## barium zinc tungsten oxide (Ba2ZnWO6) in I4/mmm, with the lattice vectors of Sr2ZnWO6
r2SCAN results
remark: without LO-TO splitting
highest-frequency Γ mode without LO–TO splitting: 879 cm-1
experimental value: unstrained Ba2ZnWO6 (Fm-3m): highest zone-centre phonon = 822 cm⁻¹ (powder, Raman)

## scandium indium bismuth sulfide (Sc6InBi2S3) in C2/m, with the lattice vectors of Sc6InGa2S3
r2SCAN results
remark: without LO-TO splitting
highest-frequency Γ mode without LO–TO splitting: 392 cm-1

## SiSe2 in Fdd2, with the lattice vectors of GeSe2
r2SCAN results
remark: without LO-TO splitting
highest-frequency Γ mode without LO–TO splitting: 473 cm-1
experimental value: unstrained SiSe2 (bulk chain structure of edge-sharing tetrahedra, Ibam): highest zone-centre phonon = 515 cm⁻¹ (Raman)

## Zn2Mg2SeTe3 in R3m, uniaxial [11-20] strain of -2%
r2SCAN results
remark: without LO-TO splitting
highest-frequency Γ mode without LO–TO splitting: 295 cm-1

## CdNbCu4 in F-43m
r2SCAN results
remark: without LO-TO splitting
highest-frequency Γ mode without LO–TO splitting: 334 cm-1

## tin selenide (SnSe2) in P2_1
r2SCAN results
remark: without LO-TO splitting
highest-frequency Γ mode without LO–TO splitting: 248 cm-1

## magnesium silver tin sulfide (MgAg2SnS4) in P-42m, biaxially strained by -3% in the (001) plane
PBEsol results
remark: without LO-TO splitting
highest-frequency Γ mode without LO–TO splitting: 367 cm-1

## V2Fe intermetallic in C2/c, with the lattice vectors of Mn2Fe
r2SCAN results
remark: without LO-TO splitting
highest-frequency Γ mode without LO–TO splitting: 429 cm-1

## ordered Zr0.5Ti0.5Se2 in P2/m
LDA results
remark: without LO-TO splitting
highest-frequency Γ mode without LO–TO splitting: 289 cm-1

## RbLiTeCl6 in P312
PBEsol results
remark: without LO-TO splitting
highest-frequency Γ mode without LO–TO splitting: 304 cm-1

## LiO2Cl in Cmcm
PET-OMat-S+D3(BJ) (machine-learned potential) results
remark: without LO-TO splitting
highest-frequency Γ mode without LO–TO splitting: 794 cm-1

## Fr2MoOBr5 in I4mm, with the lattice vectors of Fr2MoOCl5
HISS results
remark: without LO-TO splitting
highest-frequency Γ mode without LO–TO splitting: 1052 cm-1

## Ti4W5 in P-3m1
PET-OMat-S (machine-learned potential) results
remark: without LO-TO splitting
highest-frequency Γ mode without LO–TO splitting: 227 cm-1

## HfRuI6 in P-31m, -0.75% biaxial strain in the (0001) plane
r²SCAN+D3(BJ) results
remark: without LO-TO splitting
highest-frequency Γ mode without LO–TO splitting: 198 cm-1

## Pd2AgSn2 intermetallic in P3m1
PET-OMat-S (machine-learned potential) results
remark: without LO-TO splitting
highest-frequency Γ mode without LO–TO splitting: 188 cm-1

## strontium manganese cobalt phosphide (SrMnCoP2) in I-4m2, with the lattice vectors of SrMnIrP2
PET-OMat-S (machine-learned potential) results
remark: without LO-TO splitting
highest-frequency Γ mode without LO–TO splitting: 367 cm-1

## Bi-I, +3% strain along [1-100], no Poisson relaxation
HSE06 results
remark: without LO-TO splitting
highest-frequency Γ mode without LO–TO splitting: 113 cm-1
experimental value: unstrained Bi (rhombohedral, R-3m): highest zone-centre phonon = 90 cm⁻¹ (single crystal, 300 K, Raman scattering)

## In2CuAg intermetallic in Pm
PBEsol results
remark: without LO-TO splitting
highest-frequency Γ mode without LO–TO splitting: 161 cm-1

## Fe2AlGe in P4/mmm
PBEsol results
remark: without LO-TO splitting
highest-frequency Γ mode without LO–TO splitting: 388 cm-1

## lithium zirconium rhodium germanide (LiZrRhGe) in F-43m
PBEsol results
remark: without LO-TO splitting
highest-frequency Γ mode without LO–TO splitting: 406 cm-1

## Ta2Pb intermetallic in I4/mmm, biaxially strained by -1.2% in the (110) plane
LDA results
remark: without LO-TO splitting
highest-frequency Γ mode without LO–TO splitting: 173 cm-1

## NiCu2Sn4 intermetallic in C2/m, uniaxial [001] strain of +2%
PET-OMat-S (machine-learned potential) results
remark: without LO-TO splitting
highest-frequency Γ mode without LO–TO splitting: 213 cm-1

## Cu2HgSiSTe2Se in Cm, [001]–[010] shear strain: +3.6%
SOGGA results
remark: without LO-TO splitting
highest-frequency Γ mode without LO–TO splitting: 453 cm-1

## In3AlAs2Sb2 in Cmm2, uniaxial [010] strain of +0.5%
SevenNet-l3i5 (machine-learned potential) results
remark: without LO-TO splitting
highest-frequency Γ mode without LO–TO splitting: 309 cm-1

## Sb3AlSe2S2Te2 in Cm
r²SCAN+D3(BJ) results
remark: without LO-TO splitting
highest-frequency Γ mode without LO–TO splitting: 357 cm-1

## tetragonal AgInSe2, uniaxial [110] strain of -4.5%
HSE06 results
remark: without LO-TO splitting
highest-frequency Γ mode without LO–TO splitting: 213 cm-1
experimental value: unstrained AgInSe2 (I-42d): highest zone-centre phonon = 219 cm⁻¹ (single crystal, polarised far-infrared reflectivity at room temperature)

## beryllium copper arsenide (BeCuAs) in R-3m
PBEsol results
remark: without LO-TO splitting
highest-frequency Γ mode without LO–TO splitting: 421 cm-1

## ordered Cu3Sn0.5Ge0.5 in P-6m2
PBEsol results
remark: without LO-TO splitting
highest-frequency Γ mode without LO–TO splitting: 235 cm-1

## Nb4CSb2P in P-3m1
PBEsol results
remark: without LO-TO splitting
highest-frequency Γ mode without LO–TO splitting: 575 cm-1

## AlB3P3As in Pm
PET-OMAD-S (machine-learned potential) results
remark: without LO-TO splitting
highest-frequency Γ mode without LO–TO splitting: 766 cm-1

## lead germanide (PbGe3) in Cmcm
PET-MAD-S 1.6 (machine-learned potential) results
remark: without LO-TO splitting
highest-frequency Γ mode without LO–TO splitting: 255 cm-1

## ZrNbWPd intermetallic in Immm, uniaxial [010] strain of +1%
r2SCAN results
remark: without LO-TO splitting
highest-frequency Γ mode without LO–TO splitting: 244 cm-1